At the PBEsol level, Li$_5$PS (P4/mmm) shows a low-frequency dielectric constant of 15.
According to PBEsol, Ba4Hf3PbO12 (P4/mmm) (remark: doubtful: two programs disagree under PBEsol) has a low-frequency dielectric constant of 52.
At the LDA level, TiPb$_2$O$_6$ (P$\bar{3}$1m) (remark: doubtful) shows a low-frequency dielectric constant of 42.
At the PBEsol level, RbCN (Pmmn) shows a low-frequency dielectric constant of 5.
According to PBEsol, CsAgC$_2$ (P4$_2$/mmc) has a low-frequency dielectric constant of 6.
According to PBEsol, MgLu$_2$SiO$_6$ (I4/m) has a low-frequency dielectric constant of 38.
According to r2SCAN+D3(BJ), Rb2NbSeCl5 (I4mm) (at 2 GPa) has a low-frequency dielectric constant of 7.
When unstrained ZnS (F-43m) is measured, the static permittivity is 8.9 (300 K, oscillator fit to infrared reflectivity). According to PBEsol, zinc sulphide (ZnS) (P3m1) (+2% biaxial strain parallel to (11$\bar{2}$0)) has a low-frequency dielectric constant of 9.
According to PBEsol, YGaCO (R$\bar{3}$m) has a low-frequency dielectric constant of 20.
According to r²SCAN, KAuSe2 (P4/mbm) has a low-frequency dielectric constant of 10.
According to PBEsol, triclinic CdBeGeS3O (P1, triclinic) (-1% biaxial strain in the (010) plane) has a low-frequency dielectric constant of 10.
At the PBEsol level, BaZrN$_2$ (I$\bar{4}$2d) shows a low-frequency dielectric constant of 17.
According to PBEsol, BaSrBiTaO$_6$ (R3) (remark: doubtful: two programs disagree under PBEsol) has a low-frequency dielectric constant of 60.
According to PBEsol, Na$_5$LiTePo$_2$ (Imm2) has a low-frequency dielectric constant of 9.
At the PBEsol level, monoclinic SnCaSi2O7 (C2, monoclinic) shows a low-frequency dielectric constant of 10.
According to PBEsol, Mg$_2$Zn$_2$S$_3$Se (Pm) (ε_[010] = -1.6%, uniaxial) has a low-frequency dielectric constant of 8.
At the PBEsol level, Cs$_2$RbGaF$_6$ (C2/m) shows a low-frequency dielectric constant of 10.
At the N12 level, Be$_4$Se$_3$O (P$\bar{4}$3m) (+2% axial strain along [110] at fixed cross-section) shows a low-frequency dielectric constant of 9.
At the PBEsol level, Cd2AlBiO6 (R3) (on the lattice of Mg2AlBiO6) (remark: doubtful) shows a low-frequency dielectric constant of 18.
At the PBEsol level, Rb3AlH6 (Fm-3m) shows a low-frequency dielectric constant of 12.
In the lab, unstrained MgGeO3 (Pbca) shows a static permittivity of 6.8 (polycrystal, microwave dielectric measurement). According to PBEsol, post-perovskite magnesium metagermanate (Cmcm) (+2% biaxial strain parallel to (010)) has a low-frequency dielectric constant of 30.
At the PBEsol level, RbAuSe2O8 (P-1) shows a low-frequency dielectric constant of 8.
At the PBEsol level, Mg$_2$CuGaSe$_4$ (I$\bar{4}$2m) (remark: doubtful) shows a low-frequency dielectric constant of 10.
According to PBEsol, Sr$_2$PBr (I4$_1$/amd) (remark: doubtful) has a low-frequency dielectric constant of 13.
According to r²SCAN, NaBC (P63/mmc) (+3% biaxial strain in the (0001) plane) has a low-frequency dielectric constant of 11.
According to r²SCAN, Cu2ZnSiS4 (Pc) has a low-frequency dielectric constant of 9.
According to PBEsol, KBTiO$_4$ (I$\bar{4}$) has a low-frequency dielectric constant of 10.
At the PBEsol level, CdIn$_2$SiO$_6$ (R$\bar{3}$) shows a low-frequency dielectric constant of 15.
According to r²SCAN, Be$_2$Zn$_2$Te$_3$S (Cm) has a low-frequency dielectric constant of 10.
When unstrained SrO (cubic, Fm-3m) is measured, the static permittivity is 13.3. At the PBEsol level, rock-salt SrO (Fm-3m) (+2.4% biaxial strain in the (110) plane, other dimensions held) shows a low-frequency dielectric constant of 24.
At the PBEsol level, LiKO (R3m) shows a low-frequency dielectric constant of 8.
As measured, unstrained ZnTa2O6 (Pbcn) has a static permittivity of 38 (ceramic, microwave frequency). At the r²SCAN level, trirutile zinc tantalate (ε_[001] = +3%, uniaxial) shows a low-frequency dielectric constant of 45.